Calculated properties

| Formula | Symmetry | Case | Functional | Cell volume per atom [Å^3/atom] | experiment |
|---|---|---|---|---|---|
| ZnSiAs2 (zinc silicon arsenide) | #160 | P = 6 GPa | PBEsol | 20.0 | - |
| MgZrNi2 | #71 | - | mBEEF | 14.8 | - |
| Ga2AlP2As | I-4m2 | -0.75% biaxial strain in the (001) plane | r2SCAN+D3(BJ) | 20.9 | - |
| In2AlPSb2 | #8 | P = 4 GPa | PBEsol | 27.5 | - |
| 2H-ScCuO2 | #194 | - | MACE-MPA-0 (machine-learned potential) | 13.1 | volume 12.78 Å³/atom (200 K, diffraction) |
| BaLaNO | R3m | - | r²SCAN | 19.9 | - |
| Mg4ZnCdO6 | C2/m | - | r²SCAN | 10.0 | - |
| La4SnSe3 | #139 | under uniaxial strain of +1.6% in the [100] direction | HISS | 30.6 | - |
| C49 titanium disilicide | - | - | r2SCAN-L | 14.3 | TiSi2 (Fddd): volume 14.14 Å³/atom (diffraction) |
| MgMn4Sn | #216 | - | HSE06 | 13.0 | - |
| AlGa3GeSb2Te | Cm | - | HSE06 | 28.0 | - |
| K3Mg2F7 | #139 | - | PBEsol | 13.9 | - |
| Cu2AlGaSe4 | #82 | - | PBEsol | 21.4 | - |
| Cu4Si | #87 | - | HSE06 | 12.0 | - |
| Ge2Sn3Si2C | #38 | - | PET-MAD-S 1.6 (machine-learned potential) | 23.1 | - |
| InGa2AlAs4 | #121 | - | BEEF-vdW | 25.4 | - |